Simulation summary

Q: What does PET-OMat-S (machine-learned potential) give for Sc3InO (Pm-3m)?
A: The atomic volume is 17.7 Å^3/atom.

Task: estimate the DFT-PBEsol result for half-Heusler BiNiY (under 4 GPa).
Answer: atomic volume 20.9 Å^3/atom

Task: estimate the MACE-MPA-0 (machine-learned potential) result for ZnCd2MgS4 (R3m).
Answer: atomic volume 24.0 Å^3/atom

Task: estimate the HISS+SOC result for SrAs3 (C2/m).
Answer: atomic volume 25.3 Å^3/atom

Q: What does PET-OMAD-S+D3(BJ) (machine-learned potential) give for AgNa2Sb (Cmcm)?
A: The atomic volume is 23.6 Å^3/atom.
Experiment gives AgNa2Sb (Cmcm) a volume of 26.50 Å³/atom (diffraction).

Task: estimate the DFT-r2SCAN result for Pd3CuZn2 (P4/mmm).
Answer: atomic volume 13.6 Å^3/atom

Q: What does DFT-r2SCAN give for Sn2Au2InAg (R3m)?
A: The atomic volume is 23.3 Å^3/atom.

Task: estimate the mBEEF result for α-quartz GeO2 (P3121) (-0.8% uniaxial strain along [1-100]).
Answer: atomic volume 14.0 Å^3/atom
In the lab, unstrained GeO2 (P3121) shows a volume of 13.54 Å³/atom (298 K, diffraction).

Q: What does GFN1-xTB (tight binding) give for dhcp Pd (-0.8% [11-20] uniaxial strain)?
A: The atomic volume is 15.9 Å^3/atom.
Measurements on unstrained Pd (Fm-3m) find a volume of 14.75 Å³/atom (diffraction).

Task: estimate the PET-MAD-S 1.6 (machine-learned potential) result for KIF6 (R-3).
Answer: atomic volume 15.3 Å^3/atom

Task: estimate the DFT-PBEsol result for LaBr2Cl (Cmcm).
Answer: atomic volume 30.4 Å^3/atom

Task: estimate the DFT-PBEsol result for Zn2MgO3 (I4/mmm) (+2.25% (001) biaxial strain).
Answer: atomic volume 9.8 Å^3/atom

Task: estimate the EAM (force field) result for B2 MgAu (Pm-3m) (+0.75% (001) biaxial strain).
Answer: atomic volume 19.0 Å^3/atom
As measured, unstrained MgAu (Pm-3m) has a volume of 17.31 Å³/atom (diffraction).

Task: estimate the MACE-MPA-0 (machine-learned potential) result for In2Se (P-3m1).
Answer: atomic volume 28.6 Å^3/atom

Task: estimate the DFT-PBEsol result for InCaO6I (P312).
Answer: atomic volume 13.6 Å^3/atom

Q: What does DFT-HSE06 give for Zn2SnCdTe4 (C2/m)?
A: The atomic volume is 26.5 Å^3/atom.

Q: What does DFT-r2SCAN give for Zn3BeTe4 (I-42m)?
A: The atomic volume is 27.0 Å^3/atom.

Task: estimate the DFT-HSE06 result for Zn3Sc6Cd2Mg (Cmmm).
Answer: atomic volume 20.6 Å^3/atom

Task: estimate the DFT (LDA) result for PtIr2Zr (P4/mmm).
Answer: atomic volume 15.1 Å^3/atom

Q: What does DFT-PBEsol give for Cu2Rh4Zr5Hf (I4mm) (+3% (110) biaxial strain)?
A: The atomic volume is 17.2 Å^3/atom.

Q: What does HISS+SOC give for Zn3Cd2Se3Te2 (R3m) (-0.5% (11-20) biaxial strain)?
A: The atomic volume is 27.1 Å^3/atom.

Task: estimate the DFT-r2SCAN result for CsRb2ScP2O8 (P-3m1).
Answer: atomic volume 15.5 Å^3/atom

Q: What does DFT (LDA) give for AsGa3N4 (R3m)?
A: The atomic volume is 12.2 Å^3/atom.

Q: What does AM05 give for InTi3N (Cmmm)?
A: The atomic volume is 14.9 Å^3/atom.